Calculated properties

crystal & symmetry & case & method & remark & result & experimental value \\
\hline
Au2CoSn4 & C2/m & - & DFT (r2SCAN) & - & crystal density 10.19 g/cc; avg. NN distance rNN 2.636 Å; a-axis lattice constant 12.86 Å; length of lattice vector b 4.095 Å; lattice constant c 6.701 Å; lattice angle β of the conventional cell 121.0 ° & - \\
CrRu8 & I4/mmm & - & hybrid DFT (HSE06) & - & DOS near EF (about ±0.2 eV) 0.838 states/eV per atom; Hill shear modulus 179.3 GPa; Hill-averaged Young's modulus 458.5 GPa; elastic constant C11 634.1 GPa; elastic constant C12 131.2 GPa; elastic constant C13 264.5 GPa & - \\
BaBi2O4 & Fd-3m & - & MACE-MPA-0 (machine-learned potential) & - & heat of formation -1.77 eV atom⁻¹ & - \\
C27H22N2O & P-1 & at 2 GPa & rVV10 & - & cell volume per atom 8.0 Å³/atom & C27H22N2O (P-1) at ambient pressure: volume 9.21 Å³/atom (110 K, diffraction) \\
Co5NiPd2 & R3m & - & EAM (force field) & - & bulk modulus K 171 GPa & - \\
NbRe4W2 & I4mm & - & PBEsol+DMFT & - & highest long-lived on-site d-electron moment in the paramagnetic (PM) phase 0.003 Bohr magnetons; highest instantaneous on-site magnetic moment of the d electrons 1.690 Bohr magnetons; quasiparticle mass enhancement 1/Z 1.011 & - \\
Br4Cd2I4PbSn & P-1 & (100) biaxial strain, ε = +0.75% & rVV10 & - & electron band mass 0.33 mₑ & - \\
stannite CdCu2SiTe4 & - & (100) biaxial strain, ε = -3% & SOGGA11-X & - & calculated min. direct gap 2.852 eV & - \\
BiGa2Ir4Nb4Sb & I-4 & strained +2.25% in shear between [110] and [001] & DFT (r2SCAN) & doubtful & electron band mass 0.28 mₑ & - \\
C2PbTi & P3m1 & - & r²SCAN+rVV10 & - & cell volume per atom 17.0 Å³/atom & - \\
BePbSTe & I-4m2 & - & hybrid DFT (HSE06) & - & heat of formation -0.14 eV atom⁻¹ & - \\
MoO6Pb3 & C2/m & (001) biaxial strain, ε = -2% & WC & - & reciprocal of the direction-averaged inverse hole effective mass 0.606 mₑ & - \\
NbO7Sr2Ta & Amm2 & - & DFT (PBEsol) & doubtful & reciprocal of the direction-averaged inverse hole effective mass 2.092 mₑ & - \\
CGeSi4Sn2 & Pm & - & mBEEF & - & DOS near EF (about ±0.2 eV) 0.070 states/eV per atom & - \\
CdHg2Zn2S5 & R3m & - & DFT (r2SCAN) & - & electron band mass 0.11 mₑ & - \\
HgCu2SbS4 & I-42m & - & DFT (r2SCAN) & - & cell volume per atom 22.0 Å³/atom & - \\